DFT results

Formula & Symmetry & Case & Theory & Remark & Result & lab value \\
\hline
Si$_4$C$_3$Ge & Pmm2 & - & MS-B86bl & - & average DOS within approximately ±0.2 eV of the Fermi level 0.097 states/eV per atom & - \\
RbAlF4 & P4/mmm & - & r²SCAN & - & mean atomic volume 14.0 A^3/atom & volume = 14.07 Å³/atom (diffraction) \\
SrGaN & P4/nmm & -2% uniaxial deformation along [100] & r²SCAN & without LO-TO splitting & highest optical phonon frequency at Γ 699 1/cm & - \\
W$_3$Rh & Pm$\bar{3}$m & using the W$_3$Ag cell parameters & MS0 & - & average DOS within approximately ±0.2 eV of the Fermi level 0.960 states/eV per atom; average electron speed at the Fermi level 5.867 10⁵ m/s & - \\
Sr$_2$Au$_4$ZnAgAl$_4$ & C2/m & at 0.5 gigapascals & HSE & - & average DOS within approximately ±0.4 eV of the Fermi level 0.278 states/eV per atom & - \\
WZnAl$_2$ & I$\bar{4}$m2 & at 15 gigapascals & GGA-PBEsol & - & mean atomic volume 13.3 A^3/atom & - \\
Sn6S3Te2Se & Cm & - & PET-MAD-S 1.6 (machine-learned potential) & - & transverse sound velocity v$_t$ of the polycrystalline aggregate 1.682 km s⁻¹; θ$_D$ from elastic constants 182.0 K & - \\
PbZn3O4 & P-4m2 & - & HSE & - & m$_e$* 0.26 m₀ & - \\
MgIn$_2$Cl$_4$ & C2/m & - & rVV10 & - & formation enthalpy -1.49 eV per atom & - \\
Hf5ZrO3 & P31m & - & HSE & - & elastic stiffness constant C$_{33}$ 322.8 GPa; elastic stiffness constant C$_{44}$ 123.5 GPa; ν$_H$ 0.242; polycrystalline longitudinal elastic wave velocity v$_l$ 5.247 km s⁻¹; transverse sound velocity v$_t$ of the polycrystalline aggregate 3.062 km s⁻¹; θ$_D$ from elastic constants 406.1 K & - \\
InGaTe2 & P4/mmm & - & r2SCAN+rVV10 & - & mean atomic volume 27.5 A^3/atom & - \\
YInO3 & Pnma & at 3 GPa & HSE & - & theoretical direct band gap 4.437 eV & - \\
Rb$_2$ZrCl$_2$I$_4$ & C2/m & (001) biaxial strain, ε = +1.5% & HSE & - & lattice parameter a 13.40 Å; lattice parameter b 8.398 Å; c lattice constant 6.799 Å; density 3.728 g/cm³; mean nearest-neighbor separation 2.875 Å; shortest Zr–neighbor distance in the first coordination shell 2.440 Å & - \\
RbCdSbBr6 & P312 & - & DD-RSH-CAM & - & theoretical band gap 4.92 eV & - \\
Ti4ZrCu & P4/mmm & - & SevenNet-l3i5 (machine-learned potential) & doubtful: it relaxed to a cell whose proportions differ from the given one's by over 8%; without LO-TO splitting & highest optical phonon frequency at Γ 205 1/cm & - \\
CdZn$_2$S$_2$Se & Imm2 & - & r2SCAN+D4 & - & formation enthalpy -0.91 eV per atom & - \\
Al$_2$Ni$_3$In & R$\bar{3}$m & - & GGA-PBEsol & - & elastic stiffness constant C$_{33}$ 190.5 GPa; elastic stiffness constant C$_{44}$ 50.34 GPa; Drude ħω_p (rms average over x, y and z) 4.260 eV; in-plane Drude plasma frequency 3.062 eV; c-axis Drude plasma frequency 5.975 eV; directionally averaged resistivity–mean free path product 14.86 10⁻¹⁶ Ω m² & - \\
Y4P3Sb & Cmmm & - & OFR2 & - & formation enthalpy -1.62 eV per atom & - \\
GePbSi$_2$C$_3$Sn & Cm & - & HSE12s & - & mean atomic volume 15.6 A^3/atom & - \\
ilmenite NiTiO$_3$ & - & -1.5% uniaxial deformation along [0001] & PBEsol+DMFT & not the ground state & largest local d moment surviving at long times in the paramagnet 1.852 μB; maximum short-time (τ = 0) d-shell moment 1.896 μB & - \\
Y$_3$CuO$_6$ & P$\bar{1}$ & - & r²SCAN & - & mean atomic volume 12.9 A^3/atom & - \\
Al$_3$InNP$_3$ & Cm & - & GFN1-xTB (tight binding) & - & maximum phonon frequency at Γ (simulation cell) 469.9 1/cm; alloy formation enthalpy from the Cm parent compounds In$_4$NP$_3$ and Al$_4$NP$_3$ -160.1 meV atom⁻¹ & - \\
ordered MgSe$_{0.4}$Te$_{0.6}$ & R3m & - & HISS & - & theoretical band gap 3.03 eV & - \\
CdGaAlSeS$_2$Te & P1 & - & AM05 & - & mean atomic volume 26.0 A^3/atom & - \\
Ta$_3$WNi$_2$ & Fmm2 & - & GGA-PBEsol & - & average DOS within approximately ±0.4 eV of the Fermi level 0.878 states/eV per atom; shear modulus (VRH average) 117.4 GPa; aggregate Young's modulus Y (VRH) 304.9 GPa; maximum phonon frequency at Γ (simulation cell) 352.8 1/cm; alloy formation enthalpy from the I4/mcm parent compounds W$_2$Ni and Ta$_2$Ni -10.67 meV atom⁻¹; ν$_H$ 0.298 & - \\
VGa & Cmcm & (001) biaxial strain, ε = -1.5% & CHGNet 0.3.0 (machine-learned potential) & without LO-TO splitting & highest optical phonon frequency at Γ 252 1/cm & - \\
CoAl$_2$ & I4/mmm & - & r²SCAN & - & density 5.000 g/cm³; mean nearest-neighbor separation 2.476 Å; lattice parameter a 3.002 Å; c lattice constant 8.322 Å; mean distance between the cobalt site and the 14 closest atoms 2.685 Å & - \\
CsNaMoCl6 & P312 & -2.4% biaxial strain in the (0001) plane & TASK & - & largest on-site spin moment 1.852 μB & - \\
BaO & P6$_3$mc & - & r2SCAN+D3(BJ)-ATM & - & static dielectric constant κ 15.1 & BaO (Fm-3m): static permittivity = 34 (at 248 and 333 K, 600 MHz) \\
NaLiGa$_2$Te$_4$ & I$\bar{4}$ & - & r2SCAN+D3(BJ) & - & formation enthalpy -0.70 eV per atom & - \\
CsAgO$_2$ & C2/c & - & r2SCAN+D3(BJ) & - & formation enthalpy -0.76 eV per atom & - \\
InIBr$_2$ & Cm & - & LDA & doubtful: it includes the strain energy of another functional's geometry & formation enthalpy -1.03 eV per atom & - \\